[r2SCAN+U] TlGdW2O8 in C2/c, no. 15: V/N = 13.6 Å^3/atom
[r²SCAN] Zr5Te6 in P-3m1, no. 164: V/N = 26.2 Å^3/atom
[r²SCAN] Ag2Mo2O7 in P-1, no. 2: V/N = 13.7 Å^3/atom [lab value: volume = 13.37 Å³/atom (diffraction)]
[r²SCAN] Rb2Au3Sb4 in Fmmm, no. 69: V/N = 33.0 Å^3/atom
[r²SCAN] Ge3Si in P-4m2, no. 115: V/N = 22.0 Å^3/atom
[r2SCAN+rVV10] Zn4Te3S in P-43m, no. 215: V/N = 25.8 Å^3/atom
[r²SCAN] Sc3Pd7Si4 in C2/m, no. 12: V/N = 15.8 Å^3/atom
[r²SCAN] Ta6O in C2/m, no. 12: V/N = 16.2 Å^3/atom